Calculated properties

## LaLuTaNbO8 [P2], +1% biaxial strain in the (010) plane
PBE0@PBE results
calculated band gap Eg: 6.2 eV

## monoclinic Nb5TaAs3P3 [No. 8], +2.4% shear, axes [010] and [001]
r2SCAN meta-GGA results
density of states within about 0.4 eV of the Fermi energy: 0.242 states/eV per atom
total energy per atom referenced to zero strain: 5.366 meV atom⁻¹
shear stress τ: 4.291 GPa

## tetragonal Ti2PbSrO6 [No. 121], [001] axis strained by +3%, remaining dimensions unchanged
DFT (PBE) results
total energy per atom referenced to zero strain: 9.071 meV atom⁻¹
σ (uniaxial, tension positive): 7.470 GPa

## tetragonal InGa2PBi2 [No. 119]
r2SCAN meta-GGA results
density of states within about 0.2 eV of the Fermi energy: 0.082 states/eV per atom

## trigonal Ge5S4Se6 [No. 164], +1.2% biaxial strain parallel to (0001)
rev-vdW-DF2 results
average volume per atom: 22 Å³/atom

## monoclinic Ge5SiN8 [No. 6], uniaxial strain ε = +1% along [001]
DFT (PBE) results
average volume per atom: 12 Å³/atom

## trigonal Pb2NbCGe2 [No. 156]
DFT (PBEsol) results
density of states within about 0.2 eV of the Fermi energy: 0.494 states/eV per atom

## wurtzite CuCl [P63mc], +1.6% uniaxial strain along [1-100], other dimensions held
revPBE results
conduction-band effective mass: 0.29 m₀
expt.: unstrained CuCl (F-43m): electron mass = 0.5 m_e (quoted handbook value)

## monoclinic Mg4CaBaP4 [No. 10], +3% biaxial (100) strain at constant perpendicular cell length
HSE06@PBE results
calculated band gap Eg: 2.0 eV

## orthorhombic Ti2ZrHfN4 [No. 65], +3% biaxial strain parallel to (001)
PW91 results
average volume per atom: 11 Å³/atom

## anti-Ruddlesden-Popper Sr4Sb2O
RPBE results
single-crystal elastic constant C13: 21.72 GPa
single-crystal elastic constant C33: 71.90 GPa
single-crystal elastic constant C44: 24.04 GPa
ν_VRH: 0.225
longitudinal sound velocity vl (polycrystalline): 4.113 km s⁻¹
transverse sound velocity vt of the polycrystalline aggregate: 2.451 km s⁻¹

## tetragonal NbNa3O8 [No. 121], +1% biaxial strain parallel to (001)
DFT (PBE) results
average volume per atom: 13 Å³/atom

## tetragonal SnGeTe2 [No. 123]
DFT (PBEsol) results
heat of formation: -0.2 eV per atom

## Fe7Co6Ni [P2/m], +1% biaxial strain in the (001) plane
DFT (PBE) results
density of states within about 0.4 eV of the Fermi energy: 0.806 states/eV per atom
degree of spin polarisation around EF: -62.59 %
maximum spin magnetic moment on a single atom: 2.829 μB
total energy per atom referenced to zero strain: 1.982 meV atom⁻¹
average in-plane stress (tensile positive): 2.748 GPa

## TiTaNbN3 [Imm2], +1.2% shear strain between [010] and [100]
DFT (PBE) results
density of states within about 0.2 eV of the Fermi energy: 0.424 states/eV per atom

## hexagonal MoWTe4 [No. 187]
r2SCAN meta-GGA results
calculated Eg^dir: 0.964 eV

## monoclinic Nb3TaP4 [No. 12]
r2SCAN meta-GGA results
volumetric mass density: 7.424 g/cm³
average nearest-neighbor distance: 2.472 Å
lattice constant a: 11.86 Å
lattice constant b: 3.559 Å
c lattice constant: 6.253 Å
angle between the a and c axes of the conventional cell: 98.64 deg

## orthorhombic AlCuAgPt [No. 47]
EAM (force field) results
remark: doubtful: it relaxed to a cell whose proportions differ from the given one's by over 8%
Hill shear modulus: 52.47 GPa
modulus of elasticity (Hill average): 140.2 GPa

## tetragonal Ag2TaTi [No. 123]
DFT (PBE) results
density of states within about 0.2 eV of the Fermi energy: 0.931 states/eV per atom
Fermi velocity averaged over the Fermi surface: 4.190 10⁵ m/s
degree of spin polarisation around EF: 4.58 %
maximum spin magnetic moment on a single atom: 0.508 μB
direction-averaged Drude plasma frequency: 5.714 eV
ħω_p,ab: 6.379 eV

## TiWO5 [Pmm2], on the lattice of HfWO5
DFT (PBE) results
calculated band gap Eg: 1.2 eV

## AlB3N4 [Imm2]
DFT (PBE) results
calculated band gap Eg: 2.4 eV

## tetragonal NbZrC2 [No. 123]
PET-MAD-S 1.6 (machine-learned potential) results
incompressibility: 248 GPa

## B1 NbC
SCAN results
average volume per atom: 11 Å³/atom
expt.: volume = 11.16 Å³/atom (diffraction)

## Ba2TiPbO6 [Amm2], +3% biaxial strain in the (001) plane
r2SCAN meta-GGA results
calculated Eg^dir: 1.124 eV